First-principles data

Cd₂SSe (No. 156), Bi at the Se position, 1 in 9 by HSE06 (remark: doubtful) => total magnetic moment per cell 1 μB
ScYO₃ (No. 12) by SevenNet-l3i5 (machine-learned potential) => V/N 13.9 Å^3/atom
Co₂Ni₃Cu₂ (No. 160), (112̄0) slab, 3.7 Å film by PBE => γ_surf 2.11 J/m²
TiSnSe4 (C2/m), sheet, 1 layer by rev-vdW-DF2 (remark: doubtful) => cleaving energy 0.34 J/m²
InBF₄ (indium(I) tetrafluoroborate) (No. 62), neutral F-site vacancy (site 1 of 3), 24-atom cell, from the pure elements by revPBE (remark: doubtful: it includes the strain energy of another functional's geometry) => E_form 5.65 eV
CsRb₃Pd₂Bi₂As₂ (No. 38) by LDA => mixing energy relative to Cs₂PdBiAs and Rb₂PdBiAs in the Amm2 structure -7.561 meV per atom
Ti₆BGa₂ (No. 189) by r2SCAN => density of states N(E) averaged over approximately EF ± 0.4 eV 0.921 states/eV per atom
Fe₂Pt₈CoNi₅ (No. 121) by PBE => V/N 13.6 Å^3/atom
thortveitite-type indium disilicate by MACE-MPA-0 (machine-learned potential) => V/N 12.4 Å^3/atom [experiment: volume = 11.89 Å³/atom (300 K, diffraction)]
InSb (indium antimonide), (110) slab, 14.1 Å film by PBE => mean distance to the closest neighbouring atom 2.859 Å, film thickness (nucleus to nucleus) 12.32 Å, shortest interatomic distance d_min 2.844 Å
CuSnO₂ (No. 99), two-dimensional (2D) nanosheet, 1 layer by PBE+D3 (remark: doubtful) => work function Φ 5.15 eV
Zr₂SnPbH₆ (No. 38) by PBE => average nearest-neighbor distance around Pb (CN = 2) 1.990 Å
Hg3O2Cl2 (P21/c), (001) surface, 9.6 Å film by PBE (remark: doubtful: the cells may differ in a second way, such as a distortion that only some of them made, so their differences needn't come from the stated change) => EA 5.25 eV
Pb2SeTe (R-3m), neutral O interstitial, 28-atom cell, from the pure elements by LDA (remark: doubtful: it includes the strain energy of another functional's geometry) => E_form -1.00 eV
Li₂TaNbO₆ (No. 146) by SevenNet-l3i5 (machine-learned potential) => formation energy per atom -2.59 eV/atom
VSe₂ (vanadium diselenide) (No. 164), two-dimensional (2D) nanosheet, 2 layers by r2SCAN (remark: not the ground state) => density of states N(E) averaged over approximately EF ± 0.2 eV 0.432 states/eV per atom, spin polarisation in the vicinity of the Fermi level 43.62 %, maximum local spin moment 1.183 μB